Ti4AlGeC2 (P-6m2), Si substituting for Ge, 1 in 4 by DFT (LDA) -> lattice constant a 3.022 Å, lattice constant c 13.13 Å, mean distance from the doped site to its 12 nearest neighbours 2.855 Å, change in volume per atom -0.346 %
K2MnF4 (I4/mmm) by DFT (PBEsol) -> lattice constant a 4.166 Å, lattice constant c 13.09 Å, density 3.057 g/cm³, mean distance to the nearest neighbour 2.221 Å, shortest distance between two atoms 2.083 Å; vs measured: a = 4.166, c = 13.217 Å (K2NiF4 type, tetragonal, single crystal, 298 K, X-ray diffraction), density 3 g/cm³ (K2NiF4 type, pycnometry)
hexagonal lithium nitride (Li$_3$N) (P6/mmm, No. 191), with +1% equibiaxial strain applied parallel to (0001) by DFT (PBEsol) -> lattice constant a 3.645 Å, lattice constant c 3.845 Å; vs measured: unstrained Li3N (P6/mmm): a = 3.648, c = 3.875 Å (293 K, powder X-ray diffraction)
tetragonal Al$_5$Mn$_2$ (P4/mbm, No. 127) by DFT (PBE) -> lattice constant a 8.789 Å, lattice constant c 2.697 Å
tetragonal Pd$_2$CeSi$_2$ (I4/mmm, No. 139), Al at the Si position, -1.6% (001) epitaxial strain, dopant fraction 1/10 by DFT (PBEsol) -> lattice constant a 4.066 Å, lattice constant c 10.23 Å, mean distance from the doped site to its 5 nearest neighbours 2.466 Å, change in volume per atom 0.681 %
rhombohedral Al$_4$InN$_5$ (R3m, No. 160) by DFT (PBEsol) -> lattice constant a 3.173 Å, lattice constant c 39.28 Å
LiGe (I41/amd) by DFT (PBEsol) -> lattice constant a 4.016 Å, lattice constant c 22.87 Å, density 4.299 g/cm³, mean distance to the nearest neighbour 2.679 Å, shortest distance between two atoms 2.663 Å; vs measured: a = 4.053, c = 23.282 Å (high-pressure phase, powder); LiGe (I41/a): density 3.75 g/cm³
cotunnite-type stannous chloride, Ga at the Sn position, on 1 of 8 sublattice sites by rev-vdW-DF2 -> lattice constant a 7.813 Å, lattice constant b 4.302 Å, lattice constant c 9.174 Å, mean distance from the doped site to its 7 nearest neighbours 2.869 Å, change in volume per atom -0.848 %
rhombohedral Ni$_2$Co$_2$Ru (R$\bar{3}$m, No. 166), Mn at the Ni position, dopant: Mn, 25% by DFT (PBE) -> lattice constant a 2.559 Å, lattice constant c 30.82 Å, mean distance from the doped site to its 12 nearest neighbours 2.537 Å, change in volume per atom -0.078 %
monoclinic Ga$_2$TeSe (Cm, No. 8) by PBE+D3(BJ) -> lattice constant a 10.49 Å, lattice constant b 3.983 Å, density 5.405 g/cm³, mean distance to the nearest neighbour 2.532 Å, β of the conventional cell 105.9 °
Zn2SSe (P3m1) by DFT (PBE) -> lattice constant a 3.942 Å, lattice constant c 6.475 Å
rhombohedral In$_7$P$_2$As$_5$ (R3m, No. 160) by DFT (r2SCAN) -> lattice constant a 4.279 Å, lattice constant c 73.36 Å